Calculated properties

At the PBE level, orthorhombic platinum silicide in Pnma (under +3% shear between [001] and [100]) shows a density of states within about 0.2 eV of the Fermi level of 0.236 states/eV per atom, an energy relative to the unstrained cell of 3.862 meV/atom and a shear stress of 2.695 GPa.
At the WC level, cubic MgNi₂Sn in Fm3̄m shows a density of states within about 0.2 eV of the Fermi level of 0.496 states/eV per atom and a mean Fermi velocity of 6.521 10⁵ m/s.
At the PBE level, rhombohedral ScY in R3̄m (remark: doubtful) shows a density of states within about 0.2 eV of the Fermi level of 1.736 states/eV per atom.
According to PBEsol, L10 iron platinum has a density of states within about 0.2 eV of the Fermi level of 0.639 states/eV per atom, a mean Fermi velocity of 5.072 10⁵ m/s, a spin polarisation near the Fermi level of -35.73 % and a largest spin moment on one atom of 2.834 μB. Experiment gives it an ordered moment of 2.8 μB (for Fe, by neutron diffraction, on a bulk sample).
According to PBEsol, cubic RuPd in Pm3̄m has a density of states within about 0.2 eV of the Fermi level of 1.107 states/eV per atom and a mean Fermi velocity of 4.744 10⁵ m/s.
According to vdW-DF-cx, monoclinic WTi₃Si₂Ge₂ in Pm has a density of states within about 0.2 eV of the Fermi level of 0.546 states/eV per atom.
At the PBEsol level, tetragonal TlGaBi₂ in P4/mmm (uniaxially strained by -0.8% along [100]) shows a density of states within about 0.2 eV of the Fermi level of 0.452 states/eV per atom, an energy relative to the unstrained cell of -0.274 meV/atom and a uniaxial stress, positive in tension of 0.184 GPa.
At the r2SCAN level, cubic rhenium trioxide (uniaxially strained by +1% along [001]) (remark: doubtful) shows a density of states within about 0.2 eV of the Fermi level of 0.220 states/eV per atom.
At the LDA (VWN) level, CoP in Pnma shows a density of states within about 0.2 eV of the Fermi level of 0.516 states/eV per atom.
According to revPBE, hexagonal ordered CrP₀.₅As₀.₅ in P6̄m2 has a density of states within about 0.2 eV of the Fermi level of 0.629 states/eV per atom, a mean Fermi velocity of 3.476 10⁵ m/s, a spin polarisation near the Fermi level of 25.05 % and a largest spin moment on one atom of 2.179 μB.
At the rSCAN level, a 2D slab of SnMoS₄ shows a density of states within about 0.2 eV of the Fermi level of 0.355 states/eV per atom.
At the LDA level, Sn4C3Ge in P3m1 (at 4 GPa) shows a density of states within about 0.2 eV of the Fermi level of 0.233 states/eV per atom.
At the rSCAN level, orthorhombic TaWO₄ in Cmmm shows a density of states within about 0.2 eV of the Fermi level of 0.482 states/eV per atom.
At the LDA level, cubic Cu₂CdPb in Fm3̄m shows a density of states within about 0.2 eV of the Fermi level of 0.306 states/eV per atom and a mean Fermi velocity of 11.22 10⁵ m/s.
According to PW91, Li in Fm-3m has a density of states within about 0.2 eV of the Fermi level of 0.497 states/eV per atom and a mean Fermi velocity of 7.975 10⁵ m/s.
According to PBE, trigonal Ge₂Ga₂Te₅ in P3̄m1 has a density of states within about 0.2 eV of the Fermi level of 0.418 states/eV per atom.
At the PBE+D3(BJ) level, cubic Se (selenium) in Pm3̄m (remark: doubtful) shows a density of states within about 0.2 eV of the Fermi level of 0.478 states/eV per atom and a mean Fermi velocity of 16.36 10⁵ m/s.
At the PBEsol level, C54 TiSi2 in Fddd (at 1.5 GPa) shows a density of states within about 0.2 eV of the Fermi level of 0.360 states/eV per atom, a Drude plasma energy (mean over directions) of 5.165 eV and a resistivity times mean free path, ρλ (mean over directions) of 12.18 10⁻¹⁶ Ω m². Measurements on TiSi2 (Fddd) at ambient pressure find a plasma energy of 4.2 eV (Drude fit to optical constants).
According to r2SCAN, tetragonal LaNbSe₄ in P4̄m2 (at 4.5 GPa) has a density of states within about 0.2 eV of the Fermi level of 0.244 states/eV per atom.
According to PBEsol, TaVC2 in R-3m has a density of states within about 0.2 eV of the Fermi level of 0.402 states/eV per atom, a mean Fermi velocity of 4.979 10⁵ m/s, a shear modulus (Hill average) of 231.2 GPa, a Young's modulus (Hill average) of 561.2 GPa, an elastic constant C11 of 622.8 GPa and an elastic constant C12 of 172.2 GPa.
According to RPBE+D3, hexagonal ZnSnN₂ (zinc tin nitride) in P6̄m2 has a density of states within about 0.2 eV of the Fermi level of 0.262 states/eV per atom and a mean Fermi velocity of 2.908 10⁵ m/s.
At the WC level, hexagonal Eu₃PBi in P6̄m2 shows a density of states within about 0.2 eV of the Fermi level of 1.280 states/eV per atom, a spin polarisation near the Fermi level of 97.52 % and a largest spin moment on one atom of 6.800 μB.
At the r2SCAN level, cubic HfTa₃C₄ in Pm3̄m (at 7.5 GPa) shows a density of states within about 0.2 eV of the Fermi level of 0.262 states/eV per atom.
According to optB86b-vdW, SrTi2Si2 in P-3m1 has a density of states within about 0.2 eV of the Fermi level of 0.849 states/eV per atom, a spin polarisation near the Fermi level of 45.01 % and a largest spin moment on one atom of 0.658 μB.
At the optB88-vdW level, orthorhombic ordered NiGe₀.₅Si₀.₅ in Pmn2₁ (under biaxial strain of +2% in the (010) plane, other dimensions fixed) shows a density of states within about 0.2 eV of the Fermi level of 0.333 states/eV per atom.
At the LDA level, Co2Pt2PdNi in C2/m (at 6 GPa) shows a density of states within about 0.2 eV of the Fermi level of 1.131 states/eV per atom, a spin polarisation near the Fermi level of -52.01 % and a largest spin moment on one atom of 1.840 μB.
According to SCAN, monoclinic Pt₂Pd₂GeSi₃ in Pm (at 5 GPa) has a density of states within about 0.2 eV of the Fermi level of 0.233 states/eV per atom.
According to r2SCAN, monoclinic ordered Hf₀.₅Ti₀.₅N in C2/m (+2.4% isotropic strain within the (001) plane) has a density of states within about 0.2 eV of the Fermi level of 0.428 states/eV per atom, an energy relative to the unstrained cell of 20.57 meV/atom and a mean in-plane stress, positive in tension of 12.47 GPa.
According to LDA, TiN (titanium nitride) has a density of states within about 0.2 eV of the Fermi level of 0.386 states/eV per atom and a mean Fermi velocity of 7.556 10⁵ m/s.
According to PBEsol, orthorhombic Mo₆BC₃ in Amm2 has a density of states within about 0.2 eV of the Fermi level of 0.556 states/eV per atom.
According to PBE, Sn2GeC in P-4m2 (remark: doubtful) has a density of states within about 0.2 eV of the Fermi level of 0.204 states/eV per atom.
At the PBE level, tetragonal TiNbRu₂ in P4/mmm shows a density of states within about 0.2 eV of the Fermi level of 0.807 states/eV per atom and a mean Fermi velocity of 3.282 10⁵ m/s.